Q: What does HSE give for barium indate [Ima2] (under uniaxial strain of +1.5% in the [001] direction)?
A: The calculated smallest direct gap is 2.126 eV.
When Ba2In2O5 (Ima2) is measured, the optical gap is 2.94 eV (at an unstated temperature, by diffuse reflectance spectroscopy, on a polycrystal).

Q: What does MACE-MPA-0 (machine-learned potential) give for Na<sub>4</sub>RhO<sub>4</sub> [I4/m]?
A: The bulk modulus is 41 GPa.

Q: What does optB88-vdW give for HfSnS4 [P-3m1] (+1.6% biaxial strain in the (0001) plane) (remark: without LO-TO splitting)?
A: The highest zone-center phonon is 332 cm-1.

Q: What does r²SCAN give for YCu<sub>2</sub>In [Fm-3m] (using the ScCu<sub>2</sub>In cell parameters)?
A: The density of states within about 0.2 eV of the Fermi level is 0.292 states/eV per atom and the mean Fermi velocity is 7.329 10⁵ m/s.

Q: What does AM05+U give for MnFeC<sub>2</sub>O<sub>6</sub> [R-3]?
A: The magnetic moment is 0.90 μB/atom.

Task: estimate the GGA-PBE result for AuSbSe<sub>2</sub> [C2/m].
Answer: volume 23.9 Å³/atom

Task: estimate the GGA-PBE result for NbW2CN2 [Cm] (+1.5% biaxial strain in the (001) plane, other dimensions held).
Answer: density of states within about 0.2 eV of the Fermi level 0.314 states/eV per atom

Task: estimate the r²SCAN result for a 2D form of thorium tritelluride.
Answer: electron affinity 4.72 eV

Task: estimate the GGA-PBEsol result for Si<sub>7</sub>Ge<sub>3</sub>Sn<sub>4</sub> [R3m] (under biaxial strain of +2% in the (10-10) plane).
Answer: density of states within about 0.4 eV of the Fermi level 0.149 states/eV per atom, energy relative to the unstrained cell 7.633 meV/atom and mean in-plane stress, positive in tension 2.434 GPa

Q: What does LAK give for a 2D form of ordered MoS<sub>0.5</sub>Se<sub>1.5</sub> (uniaxial strain ε<sub>xx</sub> = -1.5%, x ∥ shortest lattice vector) (remark: doubtful)?
A: The ionization potential is 5.40 eV.

Task: estimate the GGA-PBEsol result for K<sub>2</sub>HgO<sub>2</sub> [I4/mmm] (under uniaxial strain of +1% in the [110] direction).
Answer: calculated band gap 2.17 eV

Task: estimate the PET-OMAD-S (machine-learned potential) result for silicon carbide [C2/c] (remark: doubtful: the cells may differ in a second way, such as a distortion that only some of them made, so their differences needn't come from the stated change).
Answer: formation energy 0.53 eV/atom
Experiment gives SiC (cubic, beta, F-43m) a formation enthalpy of -65.3 kJ/mol (298.15 K).